Formula & Space group & Case & Functional & Remark & Result & experiment \\
\hline
RhAsO4 & I41md & - & r2SCAN & - & calculated minimum vertical gap between the valence and conduction bands 0.52 eV & - \\
YGaS$_3$ & Ama2, No. 40 & - & HSE06 & - & calculated minimum vertical gap between the valence and conduction bands 2.84 eV; bandgap calculated with spin–orbit coupling (SOC) 2.83 eV & - \\
LuZnFeO$_4$ & P2/m, No. 10 & - & HSE06 & - & calculated minimum vertical gap between the valence and conduction bands 3.84 eV; mass density 7.01 g/cm^3; energy above the convex hull of competing phases 21 meV per atom & - \\
LiSbO3 & R3c & no spin & r2SCAN+rVV10 & - & calculated minimum vertical gap between the valence and conduction bands 2.95 eV & - \\
Cd5TeS4 & I-4m2 & - & HSE06 & - & calculated minimum vertical gap between the valence and conduction bands 1.38 eV; mass density 4.98 g/cm^3; energy above the convex hull of competing phases 25 meV per atom & CdS0.8Te0.2 (alloy, wurtzite, P63mc): optical gap 2.0 eV (film, direct allowed transition, optical transmission) \\
bismuthyl nitrate & Pcca, No. 54 & - & HSE06 & - & calculated minimum vertical gap between the valence and conduction bands 4.16 eV & - \\
MgBe$_2$Se$_3$ & Cmc2$_1$, No. 36 & - & HSE06 & - & calculated minimum vertical gap between the valence and conduction bands 4.47 eV & - \\
Ba$_{12}$MnRu$_3$O$_{28}$ & P1, No. 1 & - & HSE06 & - & calculated minimum vertical gap between the valence and conduction bands 0.45 eV & - \\
SmCuW$_2$O$_8$ & P$\bar{1}$, No. 2 & - & HSE06 & 4f levels left out & calculated minimum vertical gap between the valence and conduction bands 2.62 eV; bandgap calculated with spin–orbit coupling (SOC) 2.54 eV & - \\
ZrSn$_4$O$_{10}$ & P$\bar{1}$, No. 2 & - & HSE06 & - & calculated minimum vertical gap between the valence and conduction bands 3.69 eV; bandgap calculated with spin–orbit coupling (SOC) 3.69 eV; mass density 6.60 g/cm^3; energy above the convex hull of competing phases 26 meV per atom & - \\
In$_4$GeS$_4$ & Pa$\bar{3}$, No. 205 & - & HSE06 & - & calculated minimum vertical gap between the valence and conduction bands 2.02 eV; bandgap calculated with spin–orbit coupling (SOC) 1.97 eV & - \\
BiTaO4 & Pnna & - & HSE06 & - & calculated minimum vertical gap between the valence and conduction bands 4.49 eV; bandgap calculated with spin–orbit coupling (SOC) 4.18 eV & BiTaO4 (P-1): band gap 2.77 eV (powder, UV-visible diffuse reflectance) \\